| compound | space group | system | theory | remark | result | experiment |
|---|---|---|---|---|---|---|
| (100) Ca<sub>4</sub>Sb<sub>2</sub>N surface | No. 139 | 7.1 Å film | DFT-LDA | - | DOS within ~0.2 eV of E<sub>F</sub> 0.674 states/eV per atom | - |
| Sc<sub>4</sub>CS<sub>3</sub> | No. 65 | - | revTPSS | - | DOS within ~0.4 eV of E<sub>F</sub> 0.320 states/eV per atom | - |
| YRh<sub>2</sub>NiSi<sub>2</sub> | No. 74 | point defect Au<sub>Ni</sub>, 1 in 6 | r2SCAN meta-GGA | - | DOS within ~0.4 eV of E<sub>F</sub> 0.386 states/eV per atom | - |
| Pt2S3Se | - | sheet | DFT (PBEsol) | - | electron affinity 4.54 eV | - |
| AgNi<sub>2</sub>GaF<sub>8</sub> | No. 65 | - | r²SCAN+rVV10 | - | CBM effective mass 1.66 m0 | - |
| Hf<sub>4</sub>GePN<sub>2</sub> | No. 187 | - | HSE06 hybrid DFT | - | DOS within ~0.2 eV of E<sub>F</sub> 0.219 states/eV per atom | - |
| Hg<sub>3</sub>CdS<sub>2</sub>Te<sub>2</sub> | No. 8 | - | TM | - | DOS within ~0.4 eV of E<sub>F</sub> 0.087 states/eV per atom | - |
| VMoMnFeAl | R3m | - | r2SCAN meta-GGA | - | length of lattice vector a 4.077 Å; lattice parameter c 12.95 Å | - |
| BaAsP2 | P-1 | - | HSE06 hybrid DFT | - | bulk elastic modulus 42 GPa | - |
| Pd<sub>13</sub>Sn<sub>2</sub> | No. 2 | neutral point defect Pd<sub>Sn</sub>, 30-atom cell, Pd-rich | r²SCAN+D3(BJ)-ATM | doubtful: it includes the strain energy of another functional's geometry | formation enthalpy 0.02 eV | - |
| anti-rutile dititanium nitride | - | - | PET-OMAD-S (machine-learned potential) | - | enthalpy of formation -1.49 eV per atom | formation enthalpy = -1.373 eV/atom (handbook value quoted as experimental) |
| MnAl5 | P6322 | (10-10) surface, 4.1 Å film | PBEsol+SOC | - | magnetic moment 0.38 μB/atom | - |
| CsRbBr<sub>2</sub>F<sub>2</sub> | No. 63 | - | PET-MAD-S 1.6 (machine-learned potential) | - | bulk elastic modulus 21 GPa | - |
| TiCo<sub>6</sub>Al<sub>5</sub> | No. 65 | - | MACE-MPA-0 (machine-learned potential) | - | enthalpy of formation -0.60 eV per atom | - |
| YMnRuC2 | I-4m2 | - | PBEsol+DMFT | - | largest persistent d-electron local moment in the paramagnet 0.508 Bohr magnetons; largest equal-time local magnetic moment of any d shell 1.944 Bohr magnetons | - |
| YAu<sub>5</sub> | No. 216 | point defect Ni<sub>Au</sub> (6-fold site), 20% Ni | r2SCAN meta-GGA | - | DOS within ~0.4 eV of E<sub>F</sub> 0.473 states/eV per atom | - |